DFT results

formula & symmetry & case & experiment & theory & result \\
\hline
HgPbSe$_2$ & P$\bar{4}$m2 & - & - & r²SCAN & lattice parameter along the a axis 4.565 Å; c 6.629 Å; density 6.801 g/cm³; average nearest-neighbor distance 2.763 Å; average distance d$_{avg}$ from Se to the 4 nearest atoms 2.826 Å \\
Hf$_2$Sn & I4/mmm & - & - & GGA-PBEsol & lattice parameter along the a axis 3.638 Å; c 9.592 Å; density 12.45 g/cm³; average nearest-neighbor distance 3.017 Å \\
Zn$_{4}$CsP$_{3}$ & P4/mmm, No. 123 & -1.2% uniaxial strain along [001] & unstrained Zn4CsP3 (P4/mmm): a = 4.085, c = 10.333 Å (200 K, diffraction) & r²SCAN & lattice parameter along the a axis 4.066 Å; c 10.30 Å; density 4.754 g/cm³; average nearest-neighbor distance 2.577 Å; smallest first-neighbour distance of zinc 2.393 Å; distance from Zn to its farthest first-shell neighbor 2.561 Å \\
KNaCdTe2 & I-4m2 & - & - & r²SCAN & lattice parameter along the a axis 4.705 Å; c 15.37 Å; density 4.193 g/cm³; average nearest-neighbor distance 3.145 Å; average distance d$_{avg}$ from K to the 8 nearest atoms 3.912 Å \\
ordered Sn$_{0.25}$Ge$_{0.75}$Se$_{0.75}$Te$_{0.25}$ & Pm & under biaxial strain of -0.8% in the (001) plane & - & r²SCAN+rVV10 & lattice parameter along the a axis 4.689 Å; lattice parameter b 3.915 Å; c 11.17 Å; density 5.677 g/cm³; average nearest-neighbor distance 2.618 Å; smallest first-neighbour distance of germanium 2.543 Å \\
InGa4P2As3 & R3m & - & - & HSE & lattice parameter along the a axis 4.018 Å; c 49.28 Å; density 4.920 g/cm³; average nearest-neighbor distance 2.423 Å; smallest first-neighbour distance of phosphorus 2.360 Å; distance from P to its farthest first-shell neighbor 2.503 Å \\
full-Heusler FeCo$_2$Ga & - & - & a = 5.737 Å (298 K) & r²SCAN & lattice parameter along the a axis 5.671 Å; density 8.865 g/cm³; average nearest-neighbor distance 2.456 Å; smallest first-neighbour distance of cobalt 2.456 Å; distance from Co to its farthest first-shell neighbor 2.456 Å \\
Sr$_2$PtZn & R3m & - & - & r²SCAN & lattice parameter along the a axis 4.415 Å; c 23.58 Å; density 5.452 g/cm³; average nearest-neighbor distance 2.890 Å \\